Simulation summary

r²SCAN gives PtIr2Rh9 (space group P4/mmm) an average volume per atom of 14 Å^3/atom.
r2SCAN+rVV10 gives BaLuAgTeS2 (space group P21/m) an average volume per atom of 26 Å^3/atom.
r2SCAN+rVV10 gives CeFrS2 (space group P63/mmc) an average volume per atom of 32 Å^3/atom.
r²SCAN predicts that InZrNi2 (space group Pmma) has an average volume per atom of 16 Å^3/atom.
r²SCAN predicts that Mo5B2As (space group I4/mcm) has an average volume per atom of 13 Å^3/atom.
r2SCAN+U gives Pa2CoCeO8 (space group P2/m) an average volume per atom of 13 Å^3/atom.
r²SCAN gives Fe6Hf5Sc (space group Immm) an average volume per atom of 15 Å^3/atom.
r2SCAN+rVV10 gives Pu2SeCl2 (space group R-3m) an average volume per atom of 26 Å^3/atom.
r²SCAN predicts that Ga3Pt4TaY2 (space group P-4m2) has an average volume per atom of 19 Å^3/atom.
r2SCAN+U predicts that LiMn3H6Se8O24 (space group R-3) has an average volume per atom of 13 Å^3/atom. In the lab, it shows a volume of 12.62 Å³/atom (293 K, diffraction).
r2SCAN+U gives YbPuGe2O7 (space group C2) an average volume per atom of 14 Å^3/atom.
r2SCAN+rVV10 gives Rh2SbTe2 (space group P63/mmc) an average volume per atom of 22 Å^3/atom.
r2SCAN+rVV10 predicts that K2SrUSe4 (space group P2/m) has an average volume per atom of 31 Å^3/atom.
r2SCAN+U predicts that NiCu2F6 (space group C2/c) has an average volume per atom of 11 Å^3/atom.
r2SCAN+U predicts that CsUBr6 (cesium hexabromouranate(V)) (space group R-3m) has an average volume per atom of 43 Å^3/atom.
r2SCAN+U gives Na5LiFe2(CO3)2(PO4)2 (space group Pm) an average volume per atom of 12 Å^3/atom.
r²SCAN predicts that CuNdSi (space group P63/mmc) has an average volume per atom of 20 Å^3/atom. In the lab, CuNdSi (P63/mmc) shows a volume of 20.01 Å³/atom (diffraction).
r²SCAN gives Cu3Au2Ga (space group Cmmm) an average volume per atom of 14 Å^3/atom.
r2SCAN+rVV10 gives C13H19BO3 (space group P-1) an average volume per atom of 8 Å^3/atom.
r²SCAN predicts that In8Cu (space group I4/mmm) has an average volume per atom of 24 Å^3/atom.
r2SCAN+rVV10 predicts that Cs6H5F (space group C2/m) has an average volume per atom of 30 Å^3/atom.
r²SCAN predicts that InIr5Sc2Si2 (space group P4/mbm) has an average volume per atom of 16 Å^3/atom.
r²SCAN predicts that CaCuIn (space group Pnma) has an average volume per atom of 22 Å^3/atom.
r2SCAN+rVV10 predicts that C12H16Cl2N2O (space group P-1) has an average volume per atom of 10 Å^3/atom.
r2SCAN+rVV10 gives Sn3PS4Cl3 (space group R3) an average volume per atom of 30 Å^3/atom.
r2SCAN+rVV10 predicts that C6H2O2Br4 (space group P21/c) has an average volume per atom of 16 Å^3/atom.
r²SCAN gives CrW3Nb4 (space group P4/mmm) an average volume per atom of 16 Å^3/atom.
r²SCAN gives PtYBa (space group P4/nmm) an average volume per atom of 31 Å^3/atom.
r2SCAN+rVV10 predicts that C2H6CsF2Ga (space group C2/c) has an average volume per atom of 13 Å^3/atom.
r2SCAN+rVV10 predicts that C13H16N4O2 (space group P-1) has an average volume per atom of 9 Å^3/atom.
r²SCAN gives Hf2IrN2 (space group I4/mmm) an average volume per atom of 12 Å^3/atom.
r²SCAN predicts that Sc5Pt4In (space group P4/mmm) has an average volume per atom of 19 Å^3/atom.